{"formula": "La3LuSe6", "sg": "Pnnm", "expt.": "a = 14.62, b = 17.574, c = 4.154 Å (single crystal, 193 K, single-crystal X-ray diffraction, on the paper's own axes)", "xc": "optB88-vdW", "cell parameter a [angstrom]": 14.744, "unit cell dimension b [angstrom]": 17.756, "c-axis length [angstrom]": 4.182}
{"formula": "NiB", "sg": "Cmcm", "expt.": "a = 2.925, b = 7.396, c = 2.966 Å (diffraction, on the paper's own axes)", "xc": "vdW-DF2", "cell parameter a [angstrom]": 3.083, "unit cell dimension b [angstrom]": 7.430, "c-axis length [angstrom]": 3.006}
{"formula": "SnNb2O6", "sg": "C2/c", "expt.": "SnNb2O6 (C2/c): a = 17.12 Å (film, 20 nm, X-ray diffraction, on the paper's own axes)", "xc": "BEEF-vdW", "cell parameter a [angstrom]": 17.376, "unit cell dimension b [angstrom]": 4.941, "c-axis length [angstrom]": 5.710, "lattice parameter β [°]": 92.04}
{"formula": "niningerite (MgS)", "expt.": "a = 5.21 Å (powder, X-ray diffraction)", "xc": "DFT-LDA", "cell parameter a [angstrom]": 5.129}
{"formula": "Cs2Ba3(P2O7)2", "sg": "P2_12_12_1", "expt.": "a = 9.017, b = 9.606, c = 18.689 Å (296 K, diffraction, on the paper's own axes)", "xc": "LAK", "cell parameter a [angstrom]": 9.044, "unit cell dimension b [angstrom]": 9.640, "c-axis length [angstrom]": 18.842}
{"formula": "Cs2Ag2TiS4", "sg": "P4_2/mcm", "expt.": "a = 6.024, c = 13.566 Å (153 K, X-ray diffraction)", "xc": "AM05", "cell parameter a [angstrom]": 5.976, "c-axis length [angstrom]": 13.822}
{"formula": "cubic CsCaCl3", "expt.": "a = 5.399 Å (cubic perovskite, 260 K, neutron powder diffraction)", "xc": "hybrid DFT (HSE06)", "cell parameter a [angstrom]": 5.441}
{"formula": "orthorhombic CsPbBr3", "expt.": "a = 5.874 Å (perovskite, on the paper's own axes)", "xc": "MS2", "cell parameter a [angstrom]": 8.428, "unit cell dimension b [angstrom]": 11.765, "c-axis length [angstrom]": 8.112}
{"formula": "Heusler Rh2MnGe", "sg": "Fm-3m", "expt.": "a = 6.03 Å (L2_1 Heusler)", "xc": "HSE06+D3", "cell parameter a [angstrom]": 5.965}
{"formula": "ZnAs", "sg": "Pbca", "expt.": "a = 5.677, b = 7.28, c = 7.559 Å (X-ray diffraction, on the paper's own axes)", "xc": "DFT-LDA", "cell parameter a [angstrom]": 5.572, "unit cell dimension b [angstrom]": 7.114, "c-axis length [angstrom]": 7.425}
{"formula": "rutile-type IrO2", "expt.": "a = 4.49, c = 3.14 Å (rutile)", "xc": "hybrid DFT (HSE06)", "cell parameter a [angstrom]": 4.489, "c-axis length [angstrom]": 3.141}
{"formula": "zinc-blende BeSe", "expt.": "a = 5.13 Å (sphalerite)", "xc": "rev-vdW-DF2", "cell parameter a [angstrom]": 5.164}
{"formula": "Sb2O5", "sg": "C2/c", "expt.": "a = 12.65, b = 4.78, c = 5.42 Å (powder, X-ray diffraction, on the paper's own axes)", "xc": "optB86b-vdW", "cell parameter a [angstrom]": 12.786, "unit cell dimension b [angstrom]": 4.851, "c-axis length [angstrom]": 5.481, "lattice parameter β [°]": 103.74}
{"formula": "antifluorite Mg2Ge", "sg": "Fm-3m", "expt.": "a = 6.364 Å (CaF2 type, powder X-ray diffraction)", "xc": "optB88-vdW", "cell parameter a [angstrom]": 6.388}
{"formula": "cubanite (CuFe2S3)", "sg": "Pnma", "expt.": "a = 6.459, b = 11.104, c = 6.22 Å (orthorhombic cubanite, single crystal, 300 K, Pcmn setting, single-crystal X-ray diffraction, on the paper's own axes)", "xc": "PBE0", "cell parameter a [angstrom]": 6.307, "unit cell dimension b [angstrom]": 11.215, "c-axis length [angstrom]": 6.539}
{"formula": "YNiGe3", "sg": "Cmmm", "expt.": "a = 4.054, b = 21.52, c = 4.062 Å (orthorhombic SmNiGe3-type, 300 K, Cmmm setting, powder x-ray diffraction with Si reference, on the paper's own axes)", "xc": "PBE0", "cell parameter a [angstrom]": 4.047, "unit cell dimension b [angstrom]": 21.514, "c-axis length [angstrom]": 4.070}